## alpha-Ce(SO4)2·4H2O
HSE results
ion-clamped dielectric constant: 3.01
real part of the refractive index: 1.74
Δn: 0.182
sub-bandgap reflectance: 0.072
high-frequency polarizability α_∞: 21.5 Å³ per formula unit
lab value: Ce(SO4)2(H2O)4 (phase not stated): refractive index = 1.689 (at 589 nm, middle principal value)

## Ra2ScO3F (I4mm), at 600 K
r²SCAN results
phonon thermal conductivity in the a direction inside one 100 nm grain: 2.1 W/m·K
b-axis lattice thermal conductivity of a single 100 nm grain: 2.1 W/m·K
intragranular κ_lat along the c axis (grain size 100 nm): 0.96 W/m·K

## CoCr(BO3)2 (R-3), temperature: 300 K
r2SCAN+U results
median mean free path (MFP) of heat-conducting phonons: 77 nm
median velocity of the phonons responsible for heat conduction: 5.0 km/s
median lifetime of heat-carrying phonons: 14 ps

## Ruddlesden-Popper Sr2TiO4 (I4/mmm), at 300 K
r²SCAN results
a-axis lattice thermal conductivity: 6.5 W/m·K
κ_L along b: 6.5 W/m·K
lattice part of the thermal conductivity along c: 5.0 W/m·K
lab value: Sr2TiO4 (I4/mmm): thermal conductivity = 2.9 W/(m K) (film, 200 nm, along c, 295 K, time-domain thermoreflectance)

## CdZnSi2As4 (I-4)
r²SCAN results
elastic stiffness constant C16: 0.1 GPa

## CuUO4 (P21/c)
r2SCAN and HSE06 results
ε(0): 12.7

## Ga2Se2S (Cc)
r2SCAN with spin–orbit coupling results
intrinsic σ/τ at 900 K: 0.00032 ×10¹⁸ per Ω m s

## SrTa4O11 (P6_322), O 1s
HSE results
binding energy relative to the valence band maximum: 526.43 eV

## HfGeTe4 (Cmc2_1)
r2SCAN with spin–orbit coupling results
remark: The undoped crystal's own electrons and holes change the coefficient by 10 μV/K or more up to 10¹⁸ per cm³ at 600 K and up to 10¹⁹ at 900 K, and the second set's often at heavier doping and lower temperature too. Those values hang on the gap, and on giving electrons and holes the same relaxation time. r2SCAN usually makes a gap too narrow. HSE06 gives these bands a gap of 0.64 eV
undoped electrical conductivity over relaxation time along the a axis at 300 K: 0.00058 ×10¹⁸ per Ω m s
undoped electrical conductivity over relaxation time along the a axis at 600 K: 0.091 ×10¹⁸ per Ω m s
undoped electrical conductivity over relaxation time along the a axis at 900 K: 0.69 ×10¹⁸ per Ω m s
relaxation-time-normalized electrical conductivity of the undoped crystal parallel to the b axis at 300 K: 0.00039 ×10¹⁸ per Ω m s
relaxation-time-normalized electrical conductivity of the undoped crystal parallel to the b axis at 600 K: 0.053 ×10¹⁸ per Ω m s
relaxation-time-normalized electrical conductivity of the undoped crystal parallel to the b axis at 900 K: 0.33 ×10¹⁸ per Ω m s

## MoO3 (Pna2_1)
r²SCAN results
remark: signs depend on the cell's orientation
NLO coefficient d33: -11.4 pm/V
NLO coefficient d32: 2.08 pm/V
NLO coefficient d31: 0.61 pm/V

## AgBi3O2(PO4)2 (P1)
r²SCAN results
ΔE_f: -1.78 eV/atom

## EuAg4In8 (I4/mmm)
GGA-PBEsol results
plasma energy of the carriers of each spin: 3.1 eV
density of states at the Fermi level per spin: 0.18 per eV per atom
electron–phonon coupling constant λ for each spin channel: 0.40
electron–phonon transport coupling constant λ_tr for carriers of either spin: 0.41